{"formula": "ScIn7N8", "sg": "C2/m", "xc": "r²SCAN", "lattice parameter a [angstrom]": 21.48, "lattice constant b [angstrom]": 3.283, "unit-cell edge length c [angstrom]": 5.678}
{"formula": "In7GaTe4Se4", "sg": "Pm, no. 6", "xc": "r2SCAN+D3(BJ)", "lattice parameter a [angstrom]": 7.168, "lattice constant b [angstrom]": 4.142, "unit-cell edge length c [angstrom]": 17.32, "conventional unit cell angle β [°]": 90.28}
{"formula": "RbSnBi intermetallic", "sg": "P6_3mc, no. 186", "xc": "r²SCAN", "lattice parameter a [angstrom]": 4.578, "unit-cell edge length c [angstrom]": 13.63}
{"formula": "CsK2ScP2O8", "sg": "P-3m1, no. 164", "xc": "r²SCAN", "lattice parameter a [angstrom]": 5.507, "unit-cell edge length c [angstrom]": 7.863, "lab value": "a = 5.484, c = 7.916 Å (293 K, diffraction)"}
{"formula": "cubic perovskite RbUO3", "case": "K incorporated on the Rb sublattice, on 1 of 8 sublattice sites", "xc": "GGA-PBEsol", "lattice parameter a [angstrom]": 4.307, "mean distance between the dopant and its 12 nearest neighbours [angstrom]": 3.029, "volumetric strain based on volume per atom [%]": -0.217}
{"formula": "TiNiCu2", "sg": "P21/m", "xc": "r²SCAN", "lattice parameter a [angstrom]": 5.099, "lattice constant b [angstrom]": 3.770, "unit-cell edge length c [angstrom]": 5.547, "volumetric mass density [g cm⁻³]": 7.842, "avg. NN distance rNN [angstrom]": 2.462, "conventional unit cell angle β [°]": 111.9}
{"formula": "MnPd2Sn", "sg": "Fm-3m", "case": "Pb substituting for Sn, 1 in 8", "xc": "r²SCAN", "lattice parameter a [angstrom]": 6.406, "mean distance between the dopant and its 8 nearest neighbours [angstrom]": 2.842, "volumetric strain based on volume per atom [%]": 0.729}
{"formula": "Be2CdSe3", "sg": "Fdd2", "case": "P substituting for Se (next to 3 Be and 1 Cd), 1 in 12", "xc": "r²SCAN", "lattice parameter a [angstrom]": 7.782, "lattice constant b [angstrom]": 23.44, "unit-cell edge length c [angstrom]": 10.69, "mean distance between the dopant and its 4 nearest neighbours [angstrom]": 2.269, "volumetric strain based on volume per atom [%]": -1.107}
{"formula": "1T-SnSe2", "xc": "r2SCAN+rVV10", "lattice parameter a [angstrom]": 3.830, "unit-cell edge length c [angstrom]": 6.204, "lab value": "a = 3.83 Å (CdI2-type layered, single crystal, HRTEM)"}
{"formula": "indium gallium phosphide (In3Ga4P7)", "sg": "R3m, no. 160", "xc": "r²SCAN", "lattice parameter a [angstrom]": 3.990, "unit-cell edge length c [angstrom]": 68.78}
{"formula": "Ta2W2Ru intermetallic", "sg": "I4/mmm, no. 139", "case": "Fe incorporated on the Ru sublattice, on 1 of 5 sublattice sites", "xc": "r²SCAN", "lattice parameter a [angstrom]": 3.181, "unit-cell edge length c [angstrom]": 15.97, "mean distance between the dopant and its 8 nearest neighbours [angstrom]": 2.719, "volumetric strain based on volume per atom [%]": -0.374}
{"formula": "ThIn2PbTe4", "sg": "P2/m", "case": "Sb substituting for Te (next to 3 In, 2 Pb and 1 Th), 1 in 16", "xc": "r²SCAN", "lattice parameter a [angstrom]": 7.984, "lattice constant b [angstrom]": 4.561, "unit-cell edge length c [angstrom]": 8.260, "mean distance between the dopant and its 6 nearest neighbours [angstrom]": 3.167, "volumetric strain based on volume per atom [%]": -1.692}